We ran DFT-PBEsol on rhombohedral titanium vanadium carbide TiV2C2 (R-3m) and found that its energy of formation is -0.70 eV/atom.
We ran WC on tetragonal intermetallic Nb3WAl2 (P4/mmm) and found that its density of states within about 0.4 eV of the Fermi level is 0.764 states/eV per atom.
When tetragonal lead cadmium zinc selenide PbCdZn6Se8 (P-42m) is calculated with DFT-r2SCAN, the calculated band gap is 0.63 eV.
When CaPd3B (P4mm) (+4.5% shear strain between [001] and [110]) is calculated with rev-vdW-DF2, the density of states within about 0.2 eV of the Fermi level is 0.377 states/eV per atom, the energy relative to the unstrained cell is 0.970 meV/atom and the shear stress is 0.448 GPa.
When tetragonal intermetallic Pd2AgAl (P4/mmm) is calculated with DFT (LDA), the energy of formation is -0.61 eV/atom.
We ran DFT-r2SCAN on monoclinic yttrium silver sulfide YAgS2 (C2) and found that its hole mass (harmonic mean over directions) is 0.636 m_e.
When tetragonal Cs2Sr2AsSb (P4mm) is calculated with PBEsol0, the calculated band gap is 2.28 eV.
When alpha-PbBiVO5 (at 5 GPa) is calculated with DFT-r2SCAN, the calculated band gap is 2.83 eV.
When cubic cadmium(II) telluride (at 1 GPa) is calculated with PET-OMAD-S (machine-learned potential), the longitudinal speed of sound in a polycrystal is 3.186 km/s, the transverse speed of sound in a polycrystal is 1.470 km/s and the elastic Debye temperature is 153.0 K. As measured, CdTe (sphalerite, F-43m) at ambient pressure has a Debye temperature of 158 K (best fit to thermal property data). As measured, CdTe (zincblende, F-43m) at ambient pressure has a longitudinal speed of sound of 3.4 km/s (300 K) and a transverse speed of sound of 1.7 km/s (300 K).
When GaAl2P3 (P3m1) (+2% uniaxial strain along [0001]) is calculated with GW (G0W0@PBE), the calculated smallest direct gap is 2.887 eV.
We ran DFT (LDA) on rhombohedral Al4C3 (R-3m) (remark: without LO-TO splitting) and found that its top optical phonon is 880 cm-1. In experiments on Al4C3 (R-3m), the highest zone-centre phonon is 864.4 cm⁻¹ (powder, Raman).
When orthorhombic strontium gallate (Pnma) (using the SrAl2O4 cell parameters) is calculated with DFT-HSE06, the calculated smallest direct gap is 5.596 eV.
We ran PET-OMat-S (machine-learned potential) on cubic intermetallic ScPdCu4 (F-43m) and found that its volume is 13.8 Å³/atom.
When 4H-Cu (P63/mmc) is calculated with LAK, the volume is 12.2 Å³/atom. Experimentally, Cu (Fm-3m) has a volume of 11.58 Å³/atom (diffraction).
When orthorhombic iron cobalt boride Fe3CoB2 (Fmm2) is calculated with DFT-HSE06, the density of states within about 0.2 eV of the Fermi level is 0.302 states/eV per atom, the spin polarisation near the Fermi level is -19.32 % and the largest spin moment on one atom is 3.102 μB.
We ran r²SCAN+rVV10 on monoclinic ZrSeTe (C2/m) (ε_[100] = +1.6%, uniaxial) and found that its density of states within about 0.2 eV of the Fermi level is 0.087 states/eV per atom, its energy relative to the unstrained cell is 0.687 meV/atom and its uniaxial stress, positive in tension is 0.446 GPa.
When Cd2SrWO6 (C2/m) is calculated with Hartree-Fock, the shear modulus (Hill average) is 48.76 GPa, the Young's modulus (Hill average) is 128.4 GPa, the Poisson's ratio (Hill average) is 0.317, the longitudinal speed of sound in a polycrystal is 5.121 km/s and the transverse speed of sound in a polycrystal is 2.650 km/s.
We ran DFT (LDA) on monoclinic RbSiH2 (C2) and found that its energy of formation is -0.19 eV/atom.
We ran DFT-HSE06 on Sn2Te5 (C2/m) and found that its calculated smallest direct gap is 1.121 eV.
When orthorhombic zirconium vanadium boride Zr2VB4 (Immm) ((001) biaxial strain, ε = +2.4%) is calculated with PET-OMAD-S (machine-learned potential), the energy relative to the unstrained cell is 15.42 meV/atom and the mean in-plane stress, positive in tension is 9.445 GPa.
We ran MACE-MPA-0 (machine-learned potential) on Pt5Cd (P4/mmm) and found that its energy of formation is -0.10 eV/atom.
When tetragonal intermetallic CuHgAl4 (P4/mmm) is calculated with DFT-PBEsol (remark: doubtful: the cell and its end members may not have kept one structure), the energy of mixing from HgAl2 and CuAl2 in the Fm-3m structure is -3.43 meV/atom.
We ran r²SCAN+D3(BJ) on ZrPtSe2Te2 (P3m1) (+1.5% uniaxial strain along [11-20], other dimensions held) and found that its calculated band gap is 0.00 eV.
We ran optB88-vdW on 3R-tungsten(IV) selenide (R3m) ((0001) biaxial strain, ε = -0.5%) and found that its volume is 21.4 Å³/atom. As measured, unstrained WSe2 (P63/mmc) has a volume of 20.26 Å³/atom (diffraction).
When orthorhombic barium copper arsenide BaCu4As2 (Cmmm) (at 10 GPa) is calculated with DFT-PBEsol, the volume is 15.9 Å³/atom. Experimentally, BaCu4As2 (R-3m) at ambient pressure has a volume of 18.09 Å³/atom (diffraction).
We ran DFT-r2SCAN on t-hafnium(IV) oxide ((100) biaxial strain, ε = +2.4%) and found that its lowest optical phonon at the zone centre (negative if imaginary) is -99.03 cm⁻¹, its mean electronic relative permittivity is 4.678 and its long-wavelength refractive index (mean over directions) is 2.163. Experimentally, unstrained HfO2 (phase not stated) has an electronic permittivity of 4 (from refractive index squared) and a refractive index of 2.122 (at 589 nm).
We ran DFT-r2SCAN on hexagonal dinickel germanide (P63/mmc) ((0001) biaxial strain, ε = +1%) and found that its lowest optical phonon at the zone centre (negative if imaginary) is 88.91 cm⁻¹.
We ran DFT-r2SCAN on trigonal NbSi3C4 (P3m1) and found that its volume is 11.3 Å³/atom.
We ran DFT-r2SCAN on tetragonal Si3Sn (I4/mmm) and found that its volume is 18.0 Å³/atom.
When tetragonal lanthanum ruthenium copper boride LaRuCuB2 (I-4m2) is calculated with PBEsol+DMFT, the largest lasting moment of a d shell in the paramagnet is 0.079 μB, the largest instantaneous moment of a d shell is 1.490 μB and the mass enhancement of the quasiparticles is 1.029.
When rhombohedral tin lead silicide SnPbSi2 (R3m) is calculated with DFT-PBEsol, the density of states within about 0.4 eV of the Fermi level is 0.235 states/eV per atom and the highest zone-centre vibration of the computed cell is 435.1 cm⁻¹.
We ran optPBE-vdW on CaMgGe (P4/nmm) and found that its volume is 23.9 Å³/atom.